Calculated properties

DFT-PBEsol gives Ba₂SrRuSe₆ (I4/m) a density of states within about 0.2 eV of the Fermi level of 0.657 states/eV per atom, a spin polarisation near the Fermi level of -31.30 % and a largest spin moment on one atom of 0.468 μB.

r2SCAN+D3(BJ) gives solid hydrogen peroxide (HO) (P41212) (at 8 GPa) a calculated smallest direct gap of 5.548 eV.

r2SCAN+D3(BJ) gives ordered VS₀.₅SeTe₀.₅ (P3m1) a volume of 21 Å³/atom.

DFT-HSE06 gives ordered AgGaS₁.₅Te₀.₅ (C2) (ε_biax = +1.5% in the (010) plane) a volume of 24 Å³/atom.

DFT (LDA) gives Heusler NbCo₂Al ([001], [110] shear strain component = +4.5%) a density of states within about 0.2 eV of the Fermi level of 0.772 states/eV per atom, a mean Fermi velocity of 2.198 10⁵ m/s, a spin polarisation near the Fermi level of 0.63 % and a largest spin moment on one atom of 0.826 μB. When unstrained NbCo2Al (Fm-3m) is measured, the ordered moment is 0.67 μB (for Co).

DFT-r2SCAN gives tetragonal AgGaS₂ (uniaxial strain ε = -1.5% along [001]) (remark: without LO-TO splitting) a highest zone-center phonon frequency of 362 cm-1. Experiment gives unstrained AgGaS2 (I-42d) a highest zone-centre phonon of 368.3 cm⁻¹ (E(TO) mode).

DFT-r2SCAN gives Ga₃N₂Sb (Cm) a density of 6.128 g/cm³, a mean distance to the nearest neighbour of 2.046 Å, a lattice constant a of 17.24 Å, a lattice constant b of 3.212 Å, a lattice constant c of 7.066 Å and a β of the conventional cell of 96.14 °.

PET-OMat-S (machine-learned potential) predicts that ZnGa₂SnAs₄ (I-42m) has a lowest optical phonon at the zone centre (negative if imaginary) of 59.00 cm⁻¹.

r2SCAN+D3(BJ)-ATM gives MnP-type PtGe (Pnma) (+3% biaxial strain in the (001) plane) a volume of 17 Å³/atom. As measured, unstrained PtGe (Pnma) has a volume of 16.14 Å³/atom (diffraction).

DFT-HSE06 predicts that Mg₂SiS₄ (I-42m) has a calculated smallest direct gap of 5.062 eV.

DFT-PBEsol gives MgPt2Ga (I4/mmm) (remark: without LO-TO splitting) a highest zone-center phonon frequency of 308 cm-1.

DFT-HSE06 gives SC16 GaAs (+3% strain along [001], no Poisson relaxation) an energy relative to the unstrained cell of 7.454 meV/atom and a uniaxial stress, positive in tension of 3.740 GPa.